First-principles data

[PBE0@PBE] AlGa3N4 [Pm], -3% (001) biaxial strain, out-of-plane dimension fixed: computed direct band gap = 4.593 eV; vs measured: AlGa3N4 (alloy, P63mc): band gap = 3.95 eV (film, 106 nm, 300 K, spectroscopic ellipsometry)
[GGA-PBE] Sb2Ga2P3As [Pm]: computed direct band gap = 0.417 eV